RbGeVCl6 (P312) by r2SCAN -> elastic constant C11 32.07 GPa, elastic constant C12 25.53 GPa, elastic constant C13 11.25 GPa, elastic constant C33 18.80 GPa, elastic constant C44 -1155 GPa, largest spin moment on one atom 2.082 μB
LaTaO$_4$ (lanthanum tantalate) (#15) by PBEsol -> volume 13.5 Å³/atom; vs experiment: LaTaO4 (Cmc21): volume 13.63 Å³/atom (diffraction)
TaMoS$_2$Se$_2$ (#10), sheet, 1 layer by N12 (remark: doubtful: it includes the strain energy of another functional's geometry) -> energy of formation -0.86 eV/atom
ordered Hf$_{0.25}$Zr$_{1.75}$S (#8) by PBEsol (remark: doubtful: the average over energy may be far from the value at the Fermi level itself, and can even change the other way) -> density of states within about 0.4 eV of the Fermi level 0.574 states/eV per atom
La$_2$Pd$_2$PAsO$_2$ (#99) by r2SCAN+D3(BJ)+SOC -> density of states within about 0.4 eV of the Fermi level 0.378 states/eV per atom
V2MnBr6 (C2/m), sheet, 2 layers by SOGGA (remark: not the ground state) -> net moment 1.22 μB/atom
TiPt$_9$Cu$_2$ (#123), Va$_{Pt}^{0}$ center (site 4 of 4), 48-atom cell, from the pure elements by PBEsol -> defect formation energy 1.85 eV
Fe2PtNi9 (Cmmm) by r2SCAN -> energy of formation -0.10 eV/atom
CdSe (cadmium selenide) (#136), (001) face, 4.3 Å film by LDA -> ionization energy 6.08 eV; vs experiment: CdSe (wurtzite, P63mc): ionisation energy 6.62 eV (photothreshold)
Mg3Y3PdAuCu (P3), neutral Y vacancy, 27-atom cell by HISS (remark: doubtful: the average over energy may be far from the value at the Fermi level itself, and can even change the other way) -> density of states within about 0.4 eV of the Fermi level 0.604 states/eV per atom
Ni$_2$AgCu$_5$ (#25) by PBEsol -> density of states within about 0.2 eV of the Fermi level 0.514 states/eV per atom, shear modulus (Hill average) 58.58 GPa, Young's modulus (Hill average) 157.9 GPa, Poisson's ratio (Hill average) 0.348, longitudinal speed of sound in a polycrystal 5.112 km/s, transverse speed of sound in a polycrystal 2.469 km/s
SrBeAsH(11$\bar{2}$0) surface (#156), 4.0 Å film by r2SCAN -> surface energy 0.78 J/m2
Au$_{12}$Cu$_3$Zn (#123) by HSE06 -> energy of formation -0.08 eV/atom
Mg$_2$Cr$_2$O$_7$, (110) film, about 15 Å thick (on the ordered crystal's own axes), with S for the outermost O by PBEsol -> electron affinity 5.52 eV
CaMg$_{26}$Sc$_{18}$Ru$_9$ (#123) by optPBE-vdW -> density of states within about 0.4 eV of the Fermi level 0.485 states/eV per atom
SrRhGa(100) surface (#129), 4.4 Å film by optB88-vdW (remark: doubtful) -> work function 2.68 eV
Ni$_3$Sn$_2$(10$\bar{1}$1) surface (#166), 4.4 Å film by PBEsol -> work function 4.53 eV
In2Al3Sb5 (Imm2), (010) surface, 11.1 Å film by SCAN+rVV10 (remark: doubtful: it includes the strain energy of another functional's geometry) -> surface energy 0.58 J/m2
Mg4CuO5 (I4/mmm), (110) surface, 4.2 Å film by HSEsol (remark: doubtful: this k-mesh is coarse for a metal) -> electron affinity 3.45 eV
SrCuO2 (Cmcm), W substituting for Cu, 25% W by PBEsol+DMFT -> largest lasting moment of a d shell in the paramagnet 0.000 μB, largest instantaneous moment of a d shell 0.231 μB
Ti$_7$Co$_3$ (#186) by PBEsol -> density of states within about 0.4 eV of the Fermi level 1.238 states/eV per atom
TiNbMo (#156) by rVV10 -> density of states within about 0.2 eV of the Fermi level 1.238 states/eV per atom, mean Fermi velocity 3.150 10⁵ m/s
Sn$_3$Se$_4$(110) surface (#12), 3.8 Å film by r2SCAN+D3(BJ)-ATM -> ionization energy 5.26 eV
WC-type tantalum nitride, Pd$_{Ta}$ center, 5.56% Pd by HSE06 (remark: doubtful: the cell isn't fully relaxed) -> density of states within about 0.4 eV of the Fermi level 0.092 states/eV per atom
Y$_4$SeS$_2$(10$\bar{1}$1) surface (#166), 13.3 Å film by r2SCAN -> surface energy 1.11 J/m2
AlGeSe (C2/m) by PET-OMat-S+D3(BJ) (machine-learned potential) -> bulk modulus 35 GPa
Cs5AgO2Te (P4/mmm) by SevenNet-l3i5+D3(BJ) (machine-learned potential) -> volume 39.0 Å³/atom
TaTi$_3$Si$_2$Ge$_2$ (#25), Ta$_{Ge}^{0}$ center (site 1 of 2), 32-atom cell, from the pure elements by vdW-DF-cx (remark: doubtful: it includes the strain energy of another functional's geometry) -> defect formation energy 1.05 eV
TaWMoSi$_6$ (#107) by PET-MAD-S 1.6 (machine-learned potential) -> volume 13.6 Å³/atom
L12 TiAl3 (Pm-3m) by r2SCAN -> lattice constant a 3.956 Å, density 3.455 g/cm³, mean distance to the nearest neighbour 2.797 Å, shortest distance between two atoms 2.797 Å; vs experiment: a = 3.972 Å (metastable L1_2, AuCu3 type, made by splat cooling); TiAl3 (tetragonal, I4/mmm): density 3.37 g/cm³
WC-type NbN (P-6m2), Fe substituting for Nb, 1 in 18 by PBEsol -> density of states within about 0.4 eV of the Fermi level 0.181 states/eV per atom, spin polarisation near the Fermi level 7.04 %, net spin moment of the cell 2.704 μB, largest spin moment on one atom 2.545 μB
Mg$_5$La$_2$Sc (#139) by MACE-MPA-0 (machine-learned potential) -> lowest optical phonon at the zone centre (negative if imaginary) 69.83 cm⁻¹